First-principles data

PET-OMat-S (machine-learned potential) predicts that ZnAl (space group Fd-3m) (remark: without LO-TO splitting) has a highest phonon wavenumber at q = 0 (without LO–TO splitting) of 202 cm^-1. PBEsol gives Pb2SnSTe2 (space group P-3m1) a bulk modulus K of 50 GPa. PBE+D3(BJ) gives AgSn3 (space group P-3m1) (in the unit cell of AgIn3) a calculated band-gap energy of 0.00 eV. PBEsol predicts that SrAlSiH (space group P3m1) has an elastic constant C33 of 59.62 GPa, an elastic constant C44 of 45.25 GPa, a Poisson's ratio (Voigt–Reuss–Hill average) of 0.185, a polycrystalline P-wave velocity of 5.898 km s⁻¹, a transverse wave speed c_T in a polycrystalline solid of 3.666 km s⁻¹ and a Debye temperature from elastic wave velocities of 456.3 K. In experiments on ReP2 (phase not stated), the density is 8.33 g/cm³. PBEsol predicts that ReP2 (space group P63/mmc) has a calculated density of 8.916 g/cm3, an average nearest-neighbor distance of 2.408 Å, a lattice parameter a of 3.762 Å, a cell length c of 7.541 Å and an average of the 3 shortest interatomic distances from the P site of 2.442 Å. PBE predicts that RhO2 (space group P42/mnm) has a density of states within about 0.2 eV of the Fermi energy of 0.654 states/eV per atom. optB88-vdW predicts that L12 ZnPt3 (remark: doubtful) has a density of states within about 0.2 eV of the Fermi energy of 0.988 states/eV per atom and an average band velocity magnitude at E_F of 3.787 10⁵ m/s. PET-MAD-S 1.6 (machine-learned potential) gives BaSn2Sb2 (space group P-3m1) (remark: without LO-TO splitting) a highest phonon wavenumber at q = 0 (without LO–TO splitting) of 134 cm^-1. Experimentally, YPd2Sn (Fm-3m) has a band gap of 0 eV (a metal, no gap). PBEsol gives full-Heusler YPd2Sn a calculated band-gap energy of 0.00 eV. PBEsol predicts that ordered Sc0.5Al0.5N (space group R-3m) ((0001) in-plane biaxial strain of +0.8%) has a m_e* of 0.35 m_0. r2SCAN predicts that Hf2TiSi3 (space group P-3m1) (remark: without LO-TO splitting) has a highest phonon wavenumber at q = 0 (without LO–TO splitting) of 377 cm^-1. PBEsol gives fluorite CeO2 ((001) in-plane biaxial strain of +1.5%) a hole conductivity effective mass (directional harmonic mean) of 1.395 m_0, a strain energy per atom of 6.662 meV per atom and a direction-averaged in-plane stress σ_ip (positive for tension) of 5.751 GPa.